Calculated properties

When wolframite indium tantalate in P2/c is calculated with HSE12s, the calculated widest gap near the Fermi level is 5.634 eV and the calculated gap between filled and empty levels is 5.634 eV.
When BaPb2Ti3O9 in Pm is calculated with HSE06 hybrid DFT, the calculated widest gap near the Fermi level is 3.253 eV and the calculated gap between filled and empty levels is 3.253 eV.
We ran r2SCAN meta-GGA on KH$_4$F$_5$ in I4$_1$/a and found that its calculated widest gap near the Fermi level is 8.487 eV and its calculated gap between filled and empty levels is 8.487 eV.
When zinc replacing cadmium in a sheet of cadmium(II) iodide (1 in 16) is calculated with HSE06 hybrid DFT, the calculated widest gap near the Fermi level is 3.460 eV and the calculated gap between filled and empty levels is 3.460 eV.
We ran HSE06 hybrid DFT on In$_5$AlSb$_6$ in P-4m2 and found that its calculated widest gap near the Fermi level is 0.552 eV and its calculated gap between filled and empty levels is 0.552 eV.
We ran r2SCAN+rVV10+SOC on Se substituting for P (next to 4 Ga) in InGa2P2Sb in Imm2 (1 in 10) and found that its calculated widest gap near the Fermi level is 0.331 eV and its calculated gap between filled and empty levels is 0.000 eV.
We ran AM05 on oxygen replacing fluorine (2-fold site) in LiTl$_4$F$_5$ in I4/m (1 in 15) (remark: doubtful: the moment doesn't fit the electron count, so bands are partly filled on this k-mesh) and found that its calculated widest gap near the Fermi level is 1.931 eV and its calculated gap between filled and empty levels is 0.000 eV.
When Cd$_8$SSe$_2$Te$_5$ in Pmm2 is calculated with HSE06 hybrid DFT, the calculated widest gap near the Fermi level is 1.195 eV and the calculated gap between filled and empty levels is 1.195 eV.
When phosphorus replacing nitrogen in Y$_2$CN$_2$O$_2$ in P-3m1 (1 in 18) is calculated with HSE06 hybrid DFT, the calculated widest gap near the Fermi level is 4.734 eV and the calculated gap between filled and empty levels is 4.734 eV.
When a neutral calcium interstitial in CaBiBS$_4$ in P-1 (28-atom cell) is calculated with HISS+SOC, the calculated widest gap near the Fermi level is 1.882 eV and the calculated gap between filled and empty levels is 1.882 eV.
We ran HSE06 hybrid DFT on a neutral Pt vacancy (site 3 of 4) in Ti4Pt4Ge3Si in R3m (36-atom cell) and found that its calculated widest gap near the Fermi level is 0.857 eV and its calculated gap between filled and empty levels is 0.857 eV.
When palladium replacing vanadium in scheelite-type scandium vanadate (1 in 4) is calculated with HSE12s, the calculated widest gap near the Fermi level is 1.752 eV, the calculated gap between filled and empty levels is 0.939 eV, the net spin moment of the cell is 1 μB and the largest spin moment on one atom is 0.296 μB. As measured, undoped ScVO4 (I41/amd) has an optical gap of 3.49 eV (77 K, lowest band of the luminescence excitation spectrum).